Computed values

Bi₂S₂Se [Immm]
functional: r2SCAN meta-GGA
calculated lowest direct bandgap: 1.170 eV

Pb₂H₂Cl₄ [P2₁/c]
functional: evGW0@r2SCAN
calculated lowest direct bandgap: 2.706 eV

Hg₃BeS₂Se₂ [R3m]
functional: TPSSh
calculated lowest direct bandgap: 0.355 eV

CH₃Br [P2₁/c]
functional: HSE06+D3(BJ)
calculated lowest direct bandgap: 5.728 eV

Ba₅As₂OTe [P4/mmm], in the unit cell of Ba₅Sb₂OTe
functional: MN12-SX
calculated lowest direct bandgap: 0.989 eV

wurtzite GaP, at 2 gigapascals
functional: r2SCAN meta-GGA
calculated lowest direct bandgap: 1.805 eV
lab value: GaP (P63mc): band gap 2.19 eV (nanostructure, film, 10 K, photoluminescence excitation)

monoclinic Bi₂O₃, -2% uniaxial strain parallel to [100]
functional: evGW0@r2SCAN
calculated lowest direct bandgap: 3.610 eV
lab value: unstrained Bi2O3 (β, tetragonal, P-421c): band gap 2.58 eV

SnLiNO [Pmmn]
functional: PBE0-1/3
calculated lowest direct bandgap: 3.764 eV

Al₂In₃PSb₄ [C2], ε_biax = +1.5% in the (001) plane
functional: GW (G₀W₀@r2SCAN)
calculated lowest direct bandgap: 1.049 eV

Al₂Ga₅Sb₇ [I4̄m2], -2.4% uniaxial strain parallel to [001]
functional: HSE06 hybrid DFT
calculated lowest direct bandgap: 0.956 eV
strain energy: 3.467 meV per atom
applied uniaxial stress (σ > 0 for tension): -1.480 GPa

YCl₃ [P6₃/m]
functional: revM06
calculated lowest direct bandgap: 7.161 eV

AuIn₃O₆ [P1̄], at 2 gigapascals
functional: SCAN+rVV10
calculated lowest direct bandgap: 1.885 eV

AlGaAs₂ [Pmc2₁]
functional: HSE12s
calculated lowest direct bandgap: 1.926 eV

SiP [R3̄m]
functional: sX-LDA
calculated lowest direct bandgap: 2.324 eV
lab value: SiP (Cmc21): band gap 1.71 eV

SnMg₂O₄ [C2/m], uniaxially strained by +1.5% along [100], zero transverse strain
functional: r2SCAN meta-GGA
calculated lowest direct bandgap: 3.442 eV

GaScCl₆ [C2]
functional: DD-r2SCANH
calculated lowest direct bandgap: 6.327 eV
median optical transition energy: 12.03 eV

SiO2 [I41/amd], started as anatase
functional: HSE06 hybrid DFT
calculated lowest direct bandgap: 9.177 eV
lab value: SiO2 (P42/mnm): optical gap 8.75 eV (single crystal, 290 K, optical absorption threshold)

AlGa₄BP₄Sb₂ [Cm]
functional: HSEsol
calculated lowest direct bandgap: 1.588 eV
hole conductivity effective mass (directional harmonic mean): 0.206 mₑ

KRbSe₅ [Cm]
functional: HSE06 hybrid DFT
calculated lowest direct bandgap: 1.615 eV
hole conductivity effective mass (directional harmonic mean): 0.451 mₑ

rhombohedral BiBaO₃ [R3̄], strained +3.6% in shear between [0001] and [112̄0]
functional: HSE06 hybrid DFT
remark: doubtful: the cells may differ in a second way, such as a distortion that only some of them made, so their differences needn't come from the stated change
calculated lowest direct bandgap: 1.992 eV
strain energy: 2.015 meV per atom

Cs2GeCl5Br [I4mm]
functional: DD-RSH-CAM
calculated lowest direct bandgap: 4.801 eV

BaKTeF [P4/nmm]
functional: LMBJ
calculated lowest direct bandgap: 3.508 eV

stannite-type HgCu₂SiTe₄, +1% uniaxial strain parallel to [100]
functional: HSE06 hybrid DFT
calculated lowest direct bandgap: 0.824 eV
strain energy: 0.360 meV per atom
applied uniaxial stress (σ > 0 for tension): 0.492 GPa

SnPbMg₂S₄ [P2/m]
functional: M06-SX
calculated lowest direct bandgap: 1.806 eV